| formula | symmetry | system | theory | remark | compression modulus [GPa] | experimental value |
|---|---|---|---|---|---|---|
| PtAu$_7$ | Fm-3m | - | LDA | - | 200 | - |
| HfNb3N4 | Pm-3m | - | r²SCAN | - | 316 | - |
| TiO$_2$ | P4$_2$/mnm | keeping the SnO$_2$ lattice | GGA-PBEsol | doubtful | 97 | unstrained TiO2 (rutile, P42/mnm): bulk modulus = 222 GPa (298 K) |
| α-Sr3P2O8 | R-3m | - | GGA-PBEsol | - | 95 | bulk modulus = 89.5 GPa (powder, room-temperature synchrotron XRD in multianvil press to 20 GPa) |
| VMn$_2$Sn | Fm-3m | - | GGA-PBEsol | doubtful | 213 | - |
| Al5P3As2 | I-4m2 | - | PBEsol+D3(BJ) | - | 83 | - |
| Ru$_2$IrCuAl$_2$ | P4/mmm | - | SevenNet-0 (machine-learned potential) | - | 206 | - |
| Ir | - | - | r²SCAN | - | 378 | bulk modulus = 358 GPa (fcc) |
| ordered Sc$_{0.5}$Al$_{0.25}$Ga$_{0.25}$N | Pmmm | - | GGA-PBEsol | - | 218 | - |
| Ti$_2$MnCN$_2$ | P3m1 | - | MACE-MPA-0 (machine-learned potential) | - | 172 | - |
| ordered GeHf$_{0.5}$Zr$_{0.5}$O$_3$ | R3m | - | SevenNet-0 (machine-learned potential) | - | 95 | - |
| ordered CdTe$_{0.75}$Se$_{0.25}$ | Pm-3m | - | GGA-PBEsol | - | 59 | - |
| AgGaSeTe | I212121 | - | GGA-PBEsol | - | 53 | - |
| HfNbGe$_2$O$_8$ | I-4 | - | MACE-MPA-0 (machine-learned potential) | - | 203 | - |
| B2NP | P3m1 | - | GGA-PBEsol | - | 223 | - |
| GaN | - | - | GGA-PBE | - | 170 | bulk modulus = 210 GPa (wurtzite, Brillouin scattering) |
| NbMo | Cmmm | - | GGA-PBEsol | - | 232 | - |
| Li | Im-3m | - | GGA-PBEsol | - | 13 | bulk modulus = 11.402 GPa (bcc, 298 K, annealed) |
| Y$_2$PTe$_2$Se | P-3m1 | - | MACE-MPA-0 (machine-learned potential) | - | 64 | - |
| Cd$_2$TiSiO$_6$ | Fm-3m | - | MACE-MPA-0+D3(BJ) (machine-learned potential) | - | 205 | - |
| 2H-GaSb | - | - | MACE-MPA-0+D3(BJ) (machine-learned potential) | - | 56 | GaSb (F-43m): bulk modulus = 55 GPa (crystalline) |
| HfGeO4 | I-4m2 | - | CHGNet 0.3.0 (machine-learned potential) | - | 185 | HfGeO4 (I41/a): bulk modulus = 242 GPa (high-pressure angle-dispersive powder X-ray diffraction) |
| In$_3$GaAl$_2$N$_6$ | Cm | - | MACE-MPA-0 (machine-learned potential) | - | 135 | - |
| TaCr$_4$CN$_4$ | P3m1 | - | MACE-MPA-0 (machine-learned potential) | - | 260 | - |